[r2SCAN] ScPt, slab model of the (110) surface, approximately 14 Å thick, with Ir on the outermost Pt sites: density of states within about 0.2 eV of the Fermi level = 0.555 states/eV per atom
[r2SCAN] half-Heusler TiPtGe, Ru at the Ge position (Ru_Ge), 1 out of 8: lattice constant a = 5.963 Å, mean distance from the doped site to its 4 nearest neighbours = 2.623 Å, change in volume per atom = 0.665 %
[r2SCAN] CuTiGe (P63mc): energy of formation = -0.43 eV/atom
[r2SCAN] EuPtGe (P2_13): volume = 23.2 Å³/atom; vs experiment: volume 23.43 Å³/atom (diffraction)